Fe8 O16 Ti3 (P2/m)
functional: r2SCAN+U
V/N: 11.3 Å³/atom

Ca1 O3 Zr1 (R3c)
functional: r²SCAN
V/N: 13.2 Å³/atom
experiment: Ca1 O3 Zr1 (Pm-3m): volume 12.99 Å³/atom (diffraction)

Ba1 Sb2 (P6/mmm)
functional: r2SCAN+rVV10
V/N: 36.0 Å³/atom
experiment: Ba1 Sb2 (P21/m): volume 34.73 Å³/atom (293 K, diffraction)

Ca1 Fe2 N3 Sc1 (Pmmn)
functional: r²SCAN
V/N: 12.2 Å³/atom

Ba3WInP4 (P-1)
functional: r²SCAN
V/N: 30.3 Å³/atom

Mo1 N2 Zn1 (P63/mmc)
functional: r²SCAN
V/N: 9.8 Å³/atom

Al1 Ca1 Sn5 (P4/mmm)
functional: r²SCAN
V/N: 26.6 Å³/atom

Fe4 S3 (P21/m)
functional: r2SCAN+rVV10
V/N: 16.4 Å³/atom

O2 Sc1 Sr1 (C2/c)
functional: r²SCAN
V/N: 18.6 Å³/atom

Co4 Cu3 O7 (R3m)
functional: r2SCAN+U
V/N: 10.1 Å³/atom

In2B3 (C2/m)
functional: r²SCAN
V/N: 15.9 Å³/atom

Fe2 O5 P1 (C2/c)
functional: HSE
V/N: 11.2 Å³/atom
experiment: volume 11.10 Å³/atom (diffraction)

TiNbCrMnNi (P21/m)
functional: r²SCAN
V/N: 13.8 Å³/atom

Ni2 P1 Sb1 (Pbcm)
functional: r2SCAN+rVV10
V/N: 14.5 Å³/atom

Cd1 Hf2 O6 Sr1 (Pmn21)
functional: r²SCAN
V/N: 13.1 Å³/atom

Sr3Nb2CS4 (P2/m)
functional: r²SCAN
V/N: 22.8 Å³/atom

Sr3Nb4O12 (Im-3)
functional: r²SCAN
V/N: 13.4 Å³/atom

Mo1 Nb2 Zn6 (P3m1)
functional: r²SCAN
V/N: 14.3 Å³/atom

Be2(BO3)(NO3) (P1)
functional: r²SCAN
V/N: 10.7 Å³/atom

Ba1 C3 Mg2 Y2 (P4/mmm)
functional: r²SCAN
V/N: 20.9 Å³/atom

Mg4V4Cr5Cu4Zn3Sn4 (C2/m)
functional: r²SCAN
V/N: 16.0 Å³/atom

Ca1 O5 Pt2 (P-1), spin-paired calculation
functional: r²SCAN
V/N: 13.3 Å³/atom

chalcopyrite MgGeP2
functional: HSE
V/N: 22.0 Å³/atom

GaSnO2 (Immm)
functional: r2SCAN+rVV10
V/N: 15.3 Å³/atom

IrZn2Sb (Cmc21)
functional: r2SCAN+rVV10
V/N: 17.2 Å³/atom

Hf2 O5 Ti1 (P21/c)
functional: r2SCAN+U
V/N: 12.1 Å³/atom

Bi1 O2 Sc1 (P-1), spin-paired calculation
functional: r2SCAN+rVV10
V/N: 19.2 Å³/atom

Ba1 Cu1 O2 (P6/mmm)
functional: r2SCAN+U
V/N: 18.1 Å³/atom

Tm4OsTe (Pnma)
functional: r²SCAN
V/N: 25.3 Å³/atom

HoMnPS (Pnma)
functional: r2SCAN+rVV10
V/N: 21.7 Å³/atom

La2 Pd1 S5 (Pbam)
functional: r2SCAN+rVV10
V/N: 21.4 Å³/atom

Po1 Sn1 (Fm-3m)
functional: r2SCAN+rVV10
V/N: 33.7 Å³/atom